r2SCAN predicts that cubic Laves phase CaPd$_{2}$ (at 6 GPa) has a volume of 17.9 Å³/atom.
PBEsol gives cubic perovskite BaMoO3 (Pm-3m) a volume of 12.9 Å³/atom.
r2SCAN gives LuTaO$_{4}$ (lutetium tantalum oxide) (P$\bar{4}$m2, No. 115) (at 5 GPa) a volume of 10.9 Å³/atom. In experiments on LuTaO4 (P2/c) at ambient pressure, the volume is 11.92 Å³/atom (diffraction).
CHGNet 0.3.0 (machine-learned potential) gives A-type Lu2O3 (P-3m1) a volume of 12.7 Å³/atom. When Lu2O3 (I213) is measured, the volume is 13.94 Å³/atom (diffraction).
PBEsol predicts that La$_{3}$FeAl$_{2}$O$_{9}$ (lanthanum iron aluminum oxide) (P4/mmm, No. 123) has a volume of 10.9 Å³/atom.
SevenNet-0 (machine-learned potential) gives CuLaC$_{2}$O$_{6}$ (R$\bar{3}$, No. 148) a volume of 12.1 Å³/atom.
PBE gives intermetallic LiLa$_{2}$ZnTl$_{2}$ (P$\bar{6}$m2, No. 187) a volume of 26.8 Å³/atom.
PBE gives TaVCN (Pmm2, No. 25) (at 4 GPa) a volume of 10.0 Å³/atom.
PBE+D3(BJ) predicts that CuBiCl4 (C2/m) has a volume of 25.3 Å³/atom.
PET-MAD-S 1.6 (machine-learned potential) gives Ge$_{2}$STe (Cm, No. 8) (remark: doubtful: it relaxed to a cell whose proportions differ from the given one's by over 8%) a volume of 24.9 Å³/atom.
GFN1-xTB (tight binding) predicts that In$_{3}$GaNAs$_{3}$ (R3m, No. 160) has a volume of 23.8 Å³/atom.
SevenNet-l3i5 (machine-learned potential) gives Be$_{2}$Si (beryllium silicide) (Fm$\bar{3}$m, No. 225) (+0.5% biaxial strain in the (001) plane) a volume of 12.3 Å³/atom.
LDA gives Li2HfO3 (C2/m) a volume of 9.6 Å³/atom.
PET-OMat-S (machine-learned potential) predicts that PtZn$_{3}$Se$_{3}$Te (P4/mmm, No. 123) has a volume of 20.1 Å³/atom.
PET-OMAD-S (machine-learned potential) gives YInGa$_{2}$O$_{6}$ (yttrium indium gallium oxide) (Cm, No. 8) (-1.2% uniaxial strain along [100]) a volume of 12.2 Å³/atom.
MEAM (force field) gives C$_{3}$Si$_{2}$ (R3m, No. 160) (-2% biaxial strain in the (11-20) plane) a volume of 8.5 Å³/atom.
MACE-MPA-0 (machine-learned potential) predicts that MgCdZnO$_{3}$ (magnesium cadmium zinc oxide) (P3m1, No. 156) has a volume of 13.8 Å³/atom.
SevenNet-l3i5+D3(BJ) (machine-learned potential) gives Sn3S5Se (P3m1) a volume of 23.2 Å³/atom.
LDA predicts that 2H-AlP (+2% uniaxial strain along [11-20]) has a volume of 20.2 Å³/atom.
Stillinger-Weber (force field) predicts that 6H-ZnS (started as P63mc) has a volume of 19.8 Å³/atom. Experiment gives ZnS (8-layer polytype, P63mc) a volume of 19.71 Å³/atom (diffraction).
r2SCAN predicts that alpha-Sr$_{3}$P$_{2}$O$_{8}$ (+1% uniaxial strain along [11-20]) has a volume of 12.9 Å³/atom. When unstrained Sr3P2O8 (R-3m) is measured, the volume is 12.69 Å³/atom (diffraction).
SevenNet-l3i5 (machine-learned potential) predicts that Ca3Hg2 (P4/mbm) has a volume of 30.9 Å³/atom.
PBE predicts that MgHgZn$_{2}$S$_{4}$ (magnesium mercury zinc sulfide) (P3m1, No. 156) (-1.2% biaxial strain in the (0001) plane) has a volume of 22.2 Å³/atom.
MACE-MPA-0 (machine-learned potential) gives Sr2ZrRuO6 (I4/m) (+2% biaxial strain in the (001) plane) a volume of 13.8 Å³/atom.